When RuRh4 intermetallic in #87 is calculated with r2SCAN, the shear modulus G is 177 GPa, the elastic modulus (E) is 443 GPa, the transverse contraction ratio is 0.25, the calculated density is 12.5 g/cc, the bulk modulus of elasticity is 294 GPa and the universal anisotropy index A^U is 0.27.
We ran r2SCAN on the magnesium chromium phosphide MgCr6P4 in #187 and found that its shear modulus G is 74.2 GPa, its elastic modulus (E) is 179 GPa, its transverse contraction ratio is 0.21, its calculated density is 5.01 g/cc, its bulk modulus of elasticity is 102 GPa and its universal anisotropy index A^U is 0.01.
When Ta4NbMo in C2/m is calculated with r2SCAN, the shear modulus G is 56.9 GPa, the elastic modulus (E) is 156 GPa, the transverse contraction ratio is 0.37, the calculated density is 14.4 g/cc, the bulk modulus of elasticity is 207 GPa and the universal anisotropy index A^U is 0.28.
When W5Mo7 intermetallic in #12 is calculated with r2SCAN, the shear modulus G is 140 GPa, the elastic modulus (E) is 363 GPa, the transverse contraction ratio is 0.29, the calculated density is 14 g/cc, the bulk modulus of elasticity is 292 GPa and the universal anisotropy index A^U is 0.12.
We ran r2SCAN on Am in P63/mmc and found that its shear modulus G is 13.7 GPa, its elastic modulus (E) is 34.2 GPa, its transverse contraction ratio is 0.25, its calculated density is 12 g/cc, its bulk modulus of elasticity is 22.7 GPa and its universal anisotropy index A^U is 0.32. In experiments on Am (P63/mmc), the density is 13.67 g/cm³ (α, 293 K) and the bulk modulus is 30 GPa.
We ran r2SCAN on CaLa2GeO6 in R-3 and found that its shear modulus G is 55.7 GPa, its elastic modulus (E) is 148 GPa, its transverse contraction ratio is 0.33, its calculated density is 6.16 g/cc, its bulk modulus of elasticity is 142 GPa and its universal anisotropy index A^U is 1.6.
When C18H20MnN4O6S2 in #2 is calculated with r2SCAN+rVV10, the shear modulus G is 8.5 GPa, the elastic modulus (E) is 22.6 GPa, the transverse contraction ratio is 0.33, the calculated density is 1.67 g/cc, the bulk modulus of elasticity is 16.0 GPa and the universal anisotropy index A^U is 10.
When the rhodium vanadium selenide RhV2Se4 in #12 is calculated with r2SCAN, the shear modulus G is 46.5 GPa, the elastic modulus (E) is 117 GPa, the transverse contraction ratio is 0.25, the calculated density is 6.60 g/cc, the bulk modulus of elasticity is 79.0 GPa and the universal anisotropy index A^U is 0.29.
When the lanthanum tin sulfide La3SnS2 in #71 is calculated with r2SCAN+rVV10, the shear modulus G is 37.8 GPa, the elastic modulus (E) is 95.7 GPa, the transverse contraction ratio is 0.26, the calculated density is 5.78 g/cc, the bulk modulus of elasticity is 67.7 GPa and the universal anisotropy index A^U is 1.7.
We ran r2SCAN on IrPd2Zn4 intermetallic in #139 and found that its shear modulus G is 61.0 GPa, its elastic modulus (E) is 162 GPa, its transverse contraction ratio is 0.32, its calculated density is 10.4 g/cc, its bulk modulus of elasticity is 153 GPa and its universal anisotropy index A^U is 1.0.
When the titanium niobium aluminum carbide TiNb3Al2C2 in #156 is calculated with r2SCAN, the shear modulus G is 122 GPa, the elastic modulus (E) is 297 GPa, the transverse contraction ratio is 0.22, the calculated density is 5.85 g/cc, the bulk modulus of elasticity is 176 GPa and the universal anisotropy index A^U is 0.07.
When Cs2SiTe4 in #12 is calculated with r2SCAN+rVV10, the shear modulus G is 5.3 GPa, the elastic modulus (E) is 14.2 GPa, the transverse contraction ratio is 0.32, the calculated density is 4.44 g/cc, the bulk modulus of elasticity is 13.3 GPa and the universal anisotropy index A^U is 3.7.
We ran r2SCAN+rVV10 on C20H20Cl2CoN4O10 in #2 and found that its shear modulus G is 7.9 GPa, its elastic modulus (E) is 21.0 GPa, its transverse contraction ratio is 0.33, its calculated density is 1.79 g/cc, its bulk modulus of elasticity is 14.5 GPa and its universal anisotropy index A^U is 9.0.
We ran r2SCAN on Cs2PoF6 in P-3m1 and found that its shear modulus G is 11.4 GPa, its elastic modulus (E) is 29.5 GPa, its transverse contraction ratio is 0.29, its calculated density is 5.26 g/cc, its bulk modulus of elasticity is 23.2 GPa and its universal anisotropy index A^U is 0.28.
When ZnBeO2 in I-42d is calculated with r2SCAN, the shear modulus G is 88.5 GPa, the elastic modulus (E) is 229 GPa, the transverse contraction ratio is 0.29, the calculated density is 4.93 g/cc, the bulk modulus of elasticity is 181 GPa and the universal anisotropy index A^U is 1.0.
When Zr2Ti2In intermetallic in #139 is calculated with r2SCAN, the shear modulus G is 44.3 GPa, the elastic modulus (E) is 116 GPa, the transverse contraction ratio is 0.31, the calculated density is 6.37 g/cc, the bulk modulus of elasticity is 102 GPa and the universal anisotropy index A^U is 0.94.